Calculated properties

Calculations on wurtzite BeS [#186] (+2% biaxial (0001) strain at constant perpendicular cell length) with HSE06 hybrid DFT yield a calculated direct band gap of 5.987 eV.
Calculations on CdZn4O2Te3 [#160] with PBEsol+U yield a calculated VBM–CBM gap of 0.00 eV.
With r²SCAN+SOC, we obtain for MnFe2ZnN [#123] a net spin moment of 1.62 Bohr magnetons per atom.
With DFT (PBEsol), we obtain for Ti10CdIn [#12] a density of states N(E) averaged over approximately EF ± 0.4 eV of 1.324 states/eV per atom.
With DFT-LDA, we obtain for LaS2 [P21/c] (on the lattice of LaSe2) a calculated direct band gap of 1.203 eV.
Calculations on Nb4B2SnS [P-6m2] with PET-OMat-S (machine-learned potential) yield a volume of 15.5 Å^3/atom.
Calculations on LiO8 [F222] with optPBE-vdW yield a density of states N(E) averaged over approximately EF ± 0.2 eV of 0.332 states/eV per atom.
With DFT (PBEsol), we obtain for Ca3SiO5 [#215] an electron effective mass m* of 0.43 m0.
Experiment gives Ni2In3 (P-3m1) a volume of 17.65 Å³/atom (diffraction). Calculations on Ni2In3 [#164] with HSE06 hybrid DFT yield a volume of 17.6 Å^3/atom.
Calculations on Ba2SrMn2O8 [R-3m] (+1.5% biaxial strain in the (0001) plane, other dimensions held) with HSE06 hybrid DFT yield a calculated VBM–CBM gap of 3.40 eV.
With DFT (PBEsol), we obtain for Li2TlAs [Fm-3m] a lowest optical phonon frequency at Γ (imaginary shown as negative) of 40.52 cm^-1.
Calculations on K2Na2HgAs2 [#166] with GW (G0W0 from HSE06) yield a calculated direct band gap of 1.816 eV.
With PET-OMat-S (machine-learned potential), we obtain for PtCd5 [#189] a VRH shear modulus G of 20.20 GPa, a polycrystalline Young's modulus (Hill) of 55.66 GPa, an elastic stiffness coefficient c11 of 99.47 GPa, an elastic stiffness coefficient c12 of 62.05 GPa, an elastic stiffness coefficient c13 of 64.41 GPa and an elastic stiffness coefficient c33 of 102.6 GPa.
Calculations on MgZrIrTl [F-43m] with TM yield a mh* (harmonic average over directions) of 0.507 m0.
Calculations on ScRhNi2 [P4/mmm] (on the lattice of ScRhPt2) with r2SCAN meta-GGA yield a mean NN distance of 2.776 Å and an average distance from the Ni site to its 12 nearest neighbors of 2.793 Å.
Calculations on MgSn2As2 [#12] with DFT (PBEsol) yield a lattice parameter a of 6.981 Å, a lattice constant b of 4.041 Å, a c-axis lattice parameter of 8.698 Å, a density ρ of 5.787 g/cm3, a mean NN distance of 2.766 Å and an average bond length from Sn to its 3 closest atoms of 2.757 Å.
Calculations on In8Bi3P5 [#119] with HSE06 hybrid DFT (remark: doubtful: it includes the strain energy of another functional's geometry) yield a mixing energy relative to InP and InBi in the F-43m structure of 93.15 meV atom⁻¹.
With BLYP, we obtain for RbKNaRhH6 [#156] a volume of 18.6 Å^3/atom.
Calculations on CsCaBrCl2 [P4/mbm] with r2SCAN meta-GGA yield a static dielectric constant ε0 of 8.0.
With PBEsol+DMFT, we obtain for TiTaCo2Ge2 [P4mm] a maximum PM-phase persistent d-shell moment of 0.135 μB, a maximum instantaneous local moment of a d shell of 1.611 μB and a m*/m_band of 1.263.
With rev-vdW-DF2, we obtain for IrAl3 [#13] a calculated VBM–CBM gap of 0.00 eV.
With DFT (PBEsol), we obtain for MgAgInSn [#156] (with the lattice vectors of MgPdInSn) a calculated VBM–CBM gap of 0.00 eV.
Calculations on YCu4Si2 [#139] with r²SCAN+SOC yield a formation enthalpy of -0.18 eV/atom.
With MACE-MPA-0 (machine-learned potential), we obtain for MgZn2O3 [Immm] a formation enthalpy of -1.64 eV/atom.